DFT results

hexagonal InGaO3 (P63/mmc), -0.8% biaxial strain in the (11-20) plane
functional: r2SCAN
lattice constant a: 3.316 Å
lattice constant c: 11.97 Å
density: 6.719 g/cm³
mean distance to the nearest neighbour: 1.983 Å
shortest distance from In to its first shell of neighbours: 2.180 Å
longest distance from In to its first shell of neighbours: 2.192 Å
experimental value: unstrained InGaO3 (P63/mmc): a = 3.31, c = 12.039 Å (database record of J. Inorg. Nucl. Chem. 30)

HgAcO6I (P312, No. 149)
functional: r2SCAN
lattice constant a: 5.644 Å
lattice constant c: 5.122 Å
density: 7.644 g/cm³
mean distance to the nearest neighbour: 2.011 Å
shortest distance from Hg to its first shell of neighbours: 2.347 Å
longest distance from Hg to its first shell of neighbours: 2.347 Å

cadmium tin diarsenide (P-4m2, No. 115)
functional: r2SCAN
lattice constant a: 4.278 Å
lattice constant c: 6.198 Å
density: 5.576 g/cm³
mean distance to the nearest neighbour: 2.639 Å
shortest distance from Sn to its first shell of neighbours: 2.646 Å
longest distance from Sn to its first shell of neighbours: 2.646 Å
experimental value: CdSnAs2 (chalcopyrite, I-42d): density 5.72 g/cm³

Sb2Se2Te (R3m, No. 160), uniaxial strain ε = -0.5% along [0001]
functional: rev-vdW-DF2
lattice constant a: 4.155 Å
lattice constant c: 28.96 Å
density: 6.087 g/cm³
mean distance to the nearest neighbour: 2.932 Å
shortest distance from Sb to its first shell of neighbours: 2.846 Å
longest distance from Sb to its first shell of neighbours: 3.042 Å
experimental value: unstrained Sb2Se2Te (R3m): a = 4.112, c = 29.495 Å (diffraction)

vacancy-ordered double perovskite cesium hexabromostannate(IV)
functional: r2SCAN
lattice constant a: 10.98 Å
density: 4.338 g/cm³
mean distance to the nearest neighbour: 2.908 Å
experimental value: a = 10.77 Å (powder, diffraction)

HgAu2SiSSe3 (Cm, No. 8)
functional: r2SCAN
lattice constant a: 8.804 Å
lattice constant b: 7.926 Å
lattice constant c: 7.280 Å
density: 7.288 g/cm³
mean distance to the nearest neighbour: 2.319 Å
β of the conventional cell: 126.9 °

rhombohedral tungsten(IV) sulfide, +1.5% (0001) biaxial strain
functional: r2SCAN+D3(BJ)
lattice constant a: 3.218 Å
lattice constant c: 18.42 Å
density: 7.477 g/cm³
mean distance to the nearest neighbour: 2.416 Å
shortest distance from W to its first shell of neighbours: 2.416 Å
longest distance from W to its first shell of neighbours: 2.416 Å
experimental value: unstrained WS2 (3R, R3m): a = 3.158, c = 18.49 Å, density 7.73 g/cm³

Pb2AgBr5 (C2/c, No. 15), 1 GPa
functional: r2SCAN
lattice constant a: 16.56 Å
lattice constant b: 7.052 Å
lattice constant c: 7.971 Å
density: 6.617 g/cm³
mean distance to the nearest neighbour: 2.888 Å
shortest distance from Pb to its first shell of neighbours: 2.953 Å
experimental value: Pb2AgBr5 (C2/c): a = 16.697, b = 7.053, c = 7.982 Å (crystal structure determination, on the paper's own axes)

aluminum(III) oxide (R3m, No. 160), +1.5% (0001) biaxial strain
functional: r2SCAN
lattice constant a: 3.047 Å
lattice constant c: 17.19 Å
density: 3.674 g/cm³
mean distance to the nearest neighbour: 1.873 Å
shortest distance from Al to its first shell of neighbours: 1.760 Å
longest distance from Al to its first shell of neighbours: 2.003 Å
experimental value: unstrained Al2O3 (phase not stated): density 3.99 g/cm³ (298 K, hexagonal)

ordered In0.5Ga0.5S0.25Se0.75 (Pm, No. 6), -3% (001) biaxial strain
functional: r2SCAN+D3(BJ)
lattice constant a: 6.464 Å
lattice constant b: 3.704 Å
lattice constant c: 8.651 Å
density: 5.278 g/cm³
mean distance to the nearest neighbour: 2.430 Å
shortest distance from S to its first shell of neighbours: 2.333 Å

Al3Ga3P2Sb4 (P3m1, No. 156), uniaxial strain ε = +1.5% along [11-20]
functional: r2SCAN
lattice constant a: 4.178 Å
lattice constant c: 20.68 Å
density: 4.414 g/cm³
mean distance to the nearest neighbour: 2.515 Å
shortest distance from Al to its first shell of neighbours: 2.385 Å
longest distance from Al to its first shell of neighbours: 2.678 Å

Ag2GeS3 (Imm2)
functional: r2SCAN
lattice constant a: 3.762 Å
lattice constant b: 11.74 Å
lattice constant c: 6.041 Å
density: 4.784 g/cm³
mean distance to the nearest neighbour: 2.325 Å
mean distance from Ge to its 4 nearest neighbours: 2.269 Å
experimental value: Ag2GeS3 (orthorhombic, Cmc21): density 4.82 g/cm³ (experimental)

rutile-type ruthenia, +3% (110) biaxial strain
functional: r2SCAN
lattice constant a: 4.518 Å
lattice constant c: 3.199 Å
density: 6.773 g/cm³
mean distance to the nearest neighbour: 1.960 Å
shortest distance from O to its first shell of neighbours: 1.922 Å
longest distance from O to its first shell of neighbours: 2.040 Å
experimental value: unstrained RuO2 (tetragonal, P42/mnm): a = 4.49, c = 3.11 Å, density 6.97 g/cm³ (relative density)

Al3PtRu2 (Cmmm, No. 65)
functional: r2SCAN
lattice constant a: 4.187 Å
lattice constant b: 12.60 Å
lattice constant c: 3.064 Å
density: 9.823 g/cm³
mean distance to the nearest neighbour: 2.569 Å

Al2PSb (R3m), at 1 GPa
functional: PBEsol
lattice constant a: 4.082 Å
lattice constant c: 40.20 Å
density: 3.550 g/cm³
mean distance to the nearest neighbour: 2.452 Å
shortest distance from P to its first shell of neighbours: 2.359 Å
longest distance from P to its first shell of neighbours: 2.451 Å

MgPb4S5 (R-3m, No. 166), 2 GPa
functional: HSE06
lattice constant a: 4.057 Å
lattice constant c: 50.47 Å
density: 7.020 g/cm³
mean distance to the nearest neighbour: 2.858 Å
shortest distance from Mg to its first shell of neighbours: 2.697 Å
longest distance from Mg to its first shell of neighbours: 2.697 Å

GaBr2I (P-1, No. 2), 4 GPa
functional: HSE06+D3
lattice constant a: 6.517 Å
lattice constant b: 6.509 Å
lattice constant c: 7.286 Å
density: 5.109 g/cm³
mean distance to the nearest neighbour: 2.346 Å
shortest distance from Ga to its first shell of neighbours: 2.263 Å

W3Ag (Pm-3m)
functional: r2SCAN
lattice constant a: 3.990 Å
density: 17.23 g/cm³
mean distance to the nearest neighbour: 2.822 Å

ordered In0.5Ga0.5S (P2_1/m, No. 11), +0.8% (010) biaxial strain
functional: HSE06
lattice constant a: 6.984 Å
lattice constant b: 3.717 Å
lattice constant c: 9.664 Å
density: 3.492 g/cm³
mean distance to the nearest neighbour: 2.376 Å
shortest distance from Ga to its first shell of neighbours: 2.193 Å

Cd2MgS3 (P3m1, No. 156)
functional: r2SCAN
lattice constant a: 4.119 Å
lattice constant c: 20.01 Å
density: 3.901 g/cm³
mean distance to the nearest neighbour: 2.501 Å
shortest distance from S to its first shell of neighbours: 2.450 Å
longest distance from S to its first shell of neighbours: 2.552 Å

Ni5SbTe2 (I4/mmm, No. 139), 2 GPa
functional: r2SCAN+rVV10
lattice constant a: 3.740 Å
lattice constant c: 18.65 Å
density: 8.534 g/cm³
mean distance to the nearest neighbour: 2.499 Å
shortest distance from Sb to its first shell of neighbours: 2.562 Å
longest distance from Sb to its first shell of neighbours: 2.645 Å

ordered HfS0.75Se0.75Te0.5 (P3m1, No. 156)
functional: r2SCAN+rVV10
lattice constant a: 3.754 Å
lattice constant c: 25.30 Å
density: 7.004 g/cm³
mean distance to the nearest neighbour: 2.640 Å

chalcopyrite zinc tin nitride
functional: r2SCAN
lattice constant a: 4.751 Å
lattice constant c: 9.584 Å
density: 6.512 g/cm³
mean distance to the nearest neighbour: 2.059 Å
shortest distance from Zn to its first shell of neighbours: 2.055 Å
longest distance from Zn to its first shell of neighbours: 2.055 Å

Ni5Au (Cmmm, No. 65)
functional: PBEsol
lattice constant a: 3.590 Å
lattice constant b: 10.72 Å
lattice constant c: 3.591 Å
density: 11.79 g/cm³
mean distance to the nearest neighbour: 2.463 Å
mean distance from Au to its 12 nearest neighbours: 2.571 Å

magnesium fluorotitanate (Fm-3m, No. 225)
functional: r2SCAN
lattice constant a: 7.687 Å
density: 2.722 g/cm³
mean distance to the nearest neighbour: 1.881 Å

TiAgNaRb2Se4 (C222, No. 21), 2 GPa
functional: r2SCAN
lattice constant a: 6.575 Å
lattice constant b: 13.28 Å
lattice constant c: 5.972 Å
density: 4.240 g/cm³
mean distance to the nearest neighbour: 2.715 Å
shortest distance from Se to its first shell of neighbours: 2.408 Å

Ta3HfC4 (Cmmm, No. 65)
functional: r2SCAN
lattice constant a: 6.369 Å
lattice constant b: 9.006 Å
lattice constant c: 3.179 Å
density: 14.01 g/cm³
mean distance to the nearest neighbour: 2.238 Å

dilithium oxide (P4_2/mnm, No. 136), -2.4% (110) biaxial strain
functional: r2SCAN
lattice constant a: 4.240 Å
lattice constant c: 2.987 Å
density: 1.849 g/cm³
mean distance to the nearest neighbour: 1.857 Å
shortest distance from O to its first shell of neighbours: 1.839 Å
longest distance from O to its first shell of neighbours: 1.898 Å
experimental value: unstrained Li2O (Fm-3m): density 2 g/cm³ (293 K)

TaLaCa2O6 (R-3, No. 148)
functional: r2SCAN
lattice constant a: 5.926 Å
lattice constant c: 14.26 Å
density: 5.698 g/cm³
mean distance to the nearest neighbour: 2.105 Å
shortest distance from Ca to its first shell of neighbours: 2.315 Å
longest distance from Ca to its first shell of neighbours: 2.526 Å

Si3C (P3m1, No. 156)
functional: r2SCAN
lattice constant a: 3.403 Å
lattice constant c: 5.871 Å
density: 2.716 g/cm³
mean distance to the nearest neighbour: 2.027 Å
shortest distance from Si to its first shell of neighbours: 1.918 Å
longest distance from Si to its first shell of neighbours: 2.349 Å

SnMgTe2 (R-3m, No. 166), 0.5 GPa
functional: r2SCAN
lattice constant a: 4.347 Å
lattice constant c: 42.78 Å
density: 5.666 g/cm³
mean distance to the nearest neighbour: 3.051 Å
shortest distance from Te to its first shell of neighbours: 2.992 Å
longest distance from Te to its first shell of neighbours: 3.171 Å

Be2Ge2P3Sb (C2)
functional: HSE06
lattice constant a: 11.94 Å
lattice constant b: 5.344 Å
lattice constant c: 5.348 Å
density: 4.108 g/cm³
mean distance to the nearest neighbour: 2.242 Å
β of the conventional cell: 116.5 °